Calculated properties

Formula & Space group & System & Theory & Remark & Result & expt. \\
\hline
LiCd₂GaSe₃S & Cm, No. 8 & Cm-ordered, unlike-pair fraction 67% & B1WC & - & theoretical band gap 2.37 eV & - \\
Cs₂NaNbOCl₅ & I4mm, No. 107 & - & PBEsol & - & volume 26.2 Å³ per atom & - \\
CuSbAs₂ & I4̄2d, No. 122 & +3% equibiaxial strain in (001) & r2SCAN & - & volume 24.8 Å³ per atom & - \\
TcAgF6 & R-3 & - & WC & doubtful: the average over energy may be far from the value at the Fermi level itself, and can even change the other way & density of states within about 0.2 eV of the Fermi level 1.703 states/eV per atom & - \\
InGeP & P3m1, No. 156 & - & r²SCAN+D3(BJ) & doubtful: it includes the strain energy of another functional's geometry & formation energy 0.03 eV per atom & - \\
Sr₂TeSeV₄O₁₆ & C2/m, No. 12 & +0.5% [100] uniaxial strain & PBEsol & - & energy relative to the unstrained cell -0.005 meV/atom; uniaxial stress, positive in tension 0.291 GPa & - \\
B2 CoGa & - & +0.75% equibiaxial strain in (111) & AM05 & - & volume 11.5 Å³ per atom & unstrained CoGa (Pm-3m): volume 11.98 Å³/atom (diffraction) \\
ZnSnN2 & R3m & - & PBEsol+D3(BJ) & - & formation energy -0.02 eV per atom & - \\